Simulation summary

GaAlN2 in Pmc21, -1% biaxial strain in the (001) plane / WC / calculated smallest valence-to-conduction band gap at the same k-point 3.109 eV
cubic calcium indium nitride (Ca$_3$InN) in Pm$\bar{3}$m, cubic / LDA / VRH Poisson's ratio 0.219 / longitudinal wave speed c$_L$ in a polycrystal 5.436 km/s / polycrystalline shear wave velocity 3.260 km/s / Debye temperature Θ$_D$ from the average sound velocity 380.4 K
trigonal SnGe$_5$Se$_5$Te in P3m1, trigonal, at 0.5 GPa / PBEsol / lowest zone-center optical phonon frequency (negative if imaginary) 37.57 cm^-1
SiC in Ama2 / HISS / calculated VBM–CBM gap 0.00 eV; vs expt.: SiC (4H, P63mc): band gap 3.26 eV (indirect)
rutile tungsten dioxide in P4$_2$/mnm, tetragonal, +0.5% biaxial strain in the (100) plane / TM / density of electronic states g(E) within roughly 0.2 eV on either side of the Fermi level 0.259 states/eV per atom / strain-induced change in total energy 0.530 meV/atom / average in-plane stress (σ$_{xx}$ + σ$_{yy}$)/2 (tensile > 0) 1.736 GPa
tetragonal Au-Cu compound Au$_3$Cu in P4/mmm, tetragonal / PBEsol / density of electronic states g(E) within roughly 0.2 eV on either side of the Fermi level 0.295 states/eV per atom / mean carrier speed at the Fermi energy 10.94 10⁵ m/s / Drude plasma energy ħω_p averaged over directions 8.492 eV / ħω_p,ab 8.565 eV / Drude ħω_p (c-axis component) 8.343 eV / direction-averaged ρλ 8.350 10⁻¹⁶ Ω m²
tetragonal aluminum arsenate in I$\bar{4}$, tetragonal, +1% biaxial strain in the (001) plane / DD-r2SCANH / calculated smallest valence-to-conduction band gap at the same k-point 9.394 eV
tetragonal ordered Rb$_{0.5}$Na$_{0.5}$MgP in P4mm, tetragonal / PET-MAD-S 1.6 (machine-learned potential) / second-order elastic constant C$_{44}$ 12.62 GPa / VRH Poisson's ratio 0.203 / longitudinal wave speed c$_L$ in a polycrystal 4.529 km/s / polycrystalline shear wave velocity 2.767 km/s / Debye temperature Θ$_D$ from the average sound velocity 310.2 K
tetragonal Sc-Zn-Al compound Sc$_3$ZnAl$_2$ in P4/mmm, tetragonal / r2SCAN / lowest zone-center optical phonon frequency (negative if imaginary) 118.2 cm^-1
InGaAlN3 in P3m1 / PBEsol (remark: doubtful) / orientationally averaged electronic relative permittivity ε$_r$,∞ 6.432 / average κ$_L$ at 300 K 75.60 W/(m·K) / κ$_{lat}$ ⊥ c at 300 K 89.28 W/(m·K) / κ$_L$ along the c axis at 300 K 48.24 W/(m·K) / isotopically pure lattice thermal conductivity κ$_{pure}$ at 300 K, averaged over x, y and z 79.75 W/(m·K) / static refractive index n(0) averaged over directions 2.536
tetragonal lutetium platinum oxide (Lu$_2$PtO$_2$) in I4/mmm, tetragonal, on the lattice of La2PtO2 / PBEsol / density of electronic states g(E) within roughly 0.2 eV on either side of the Fermi level 0.083 states/eV per atom
Rh4NiRuAl6 in I4/mmm / r2SCAN (remark: without LO-TO splitting) / ω$_{max}$(Γ) 402 cm^-1
tetragonal Pb$_3$SnSeTe$_3$ in P4/mmm, tetragonal, +3% biaxial strain in the (001) plane, other dimensions held / optB88-vdW / lowest zone-center optical phonon frequency (negative if imaginary) -70.97 cm^-1
tetragonal Hg-Cu compound HgCu$_4$ in I4/m, tetragonal, -2% uniaxial strain along [110] / r2SCAN+SOC / density of electronic states g(E) within roughly 0.2 eV on either side of the Fermi level 0.275 states/eV per atom
Mg2HfTiO6 in R3, +1.5% uniaxial strain along [0001], other dimensions held / HSE06 / calculated smallest valence-to-conduction band gap at the same k-point 5.472 eV
tetragonal Fe-Ni-Ga compound Fe$_5$NiGa$_2$ in I4/mmm, tetragonal, -3% biaxial strain in the (100) plane / r2SCAN+rVV10 / V/N 11.4 Å³ per atom
cubic Rh-Zn-Cu compound RhZnCu$_4$ in F$\bar{4}$3m, cubic / PET-MAD-S 1.6 (machine-learned potential) / longitudinal wave speed c$_L$ in a polycrystal 4.689 km/s / polycrystalline shear wave velocity 2.272 km/s / Debye temperature Θ$_D$ from the average sound velocity 328.3 K
trigonal Ba$_3$P$_2$O$_2$Te$_6$ in P$\bar{3}$m1, trigonal / PBEsol / enthalpy of formation -1.19 eV per atom
orthorhombic ordered Cs$_2$AgTa$_{0.5}$Nb$_{0.5}$Se$_4$ in F222, orthorhombic / HSE06 / conduction-band effective mass 2.63 m₀
monoclinic ordered Rb$_3$AuI$_{0.5}$Br$_{1.5}$ in C2, monoclinic / r2SCAN (remark: without LO-TO splitting) / ω$_{max}$(Γ) 98 cm^-1
TiCu2Al in Fm-3m, -1.5% uniaxial strain along [110] / vdW-DF2 / V/N 14.4 Å³ per atom; vs expt.: unstrained TiCu2Al (Fm-3m): volume 13.66 Å³/atom (diffraction)
Li3AgTe in P63/m / SevenNet-l3i5 (machine-learned potential) (remark: without LO-TO splitting) / ω$_{max}$(Γ) 303 cm^-1
monoclinic lead niobium oxide (Pb$_2$Nb$_2$O$_7$) in C2/m, monoclinic / LDA (remark: doubtful: it includes the strain energy of another functional's geometry) / enthalpy of formation -2.37 eV per atom
MgCdZnTeO6 in R3 / EV93 / directional harmonic mean hole mass ⟨1/m$_h$*⟩⁻¹ 2.597 m₀